tetragonal TiCs2BrI5 (I4mm, tetragonal) by revTPSS (remark: doubtful: it includes the strain energy of another functional's geometry) → E_f -1.32 eV per atom
K3Na2Cl5 (Immm) by DFT (PBEsol) → E_f -1.91 eV per atom
Ga5PAs2Sb2 (R3m) by DFT (r2SCAN) → E_f -0.32 eV per atom
trigonal In3P2Sb (P3m1, trigonal) by DFT (PBEsol) → E_f -0.11 eV per atom
Si8GeCSn6 (Cm) by PET-MAD-S 1.6 (machine-learned potential) → E_f 0.31 eV per atom
tetragonal Zn2CdS2Se (I-4m2, tetragonal) by MS2 (remark: doubtful: it includes the strain energy of another functional's geometry) → E_f -0.68 eV per atom
monoclinic Pd2Sb2TeSe (P21, monoclinic) by PET-MAD-S 1.6 (machine-learned potential) → E_f -0.39 eV per atom
cubic In3Ta5 (Im-3m, cubic) by DFT (PBE) (remark: doubtful: it includes the strain energy of another functional's geometry) → E_f 0.40 eV per atom
orthorhombic GaIn2AsSb2 (Imm2, orthorhombic) by DFT (PBE) → E_f -0.16 eV per atom
orthorhombic Sr2RbKCl6 (Cmmm, orthorhombic) by PBE+D3(BJ)+SOC (remark: doubtful: it includes the strain energy of another functional's geometry) → E_f -2.55 eV per atom
ilmenite-type MgGeO3 (R-3) by DFT (r2SCAN) → E_f -2.34 eV per atom [measured: MgGeO3 (phase not stated): formation enthalpy -1208.3 kJ/mol (298 K)]
tetragonal Ni2Fe (I4/mmm, tetragonal) by MACE-MPA-0 (machine-learned potential) → E_f -0.05 eV per atom
WSiC2 (R3m) by DFT (PBEsol) → E_f 0.30 eV per atom
orthorhombic WTa (Cmmm, orthorhombic) by DFT (PBE) (remark: doubtful: it includes the strain energy of another functional's geometry) → E_f -0.03 eV per atom
trigonal zirconium molybdate (P-3m1, trigonal) by DFT (LDA) (remark: doubtful: it includes the strain energy of another functional's geometry) → E_f -2.59 eV per atom
tetragonal Bi5SrBaSb (P4/mmm, tetragonal) by DFT (PBEsol) → E_f -0.50 eV per atom
rhombohedral InAlO3 (R3c, rhombohedral) by PW91 → E_f -2.29 eV per atom
monoclinic molybdenum diarsenide (C2/m, monoclinic) by LAK (remark: doubtful: it includes the strain energy of another functional's geometry) → E_f -0.15 eV per atom
monoclinic SnZrSe4 (P2/m, monoclinic) by DFT (r2SCAN) (remark: doubtful: it includes the strain energy of another functional's geometry) → E_f -0.93 eV per atom
TaSe4 (P4/mcc) by DFT (r2SCAN) (remark: doubtful: it includes the strain energy of another functional's geometry) → E_f -0.55 eV per atom
tetragonal zirconium silicate (I41/amd, tetragonal) by DFT (PBE) → E_f -3.12 eV per atom [measured: formation enthalpy -2034 kJ/mol, or -3.514 eV per atom]
WMo3Se2Te6, 2D form by MACE-MPA-0 (machine-learned potential) → E_f -0.29 eV per atom
orthorhombic tridymite (SiO2) (C2221) by DFT (PBEsol) → E_f -2.77 eV per atom [measured: SiO2 (alpha, P3121): formation enthalpy -910.94 kJ/mol, or -3.1471 eV/atom (298 K)]
TiTa2NbC4 (Cmmm) by DFT (r2SCAN) → E_f -0.84 eV per atom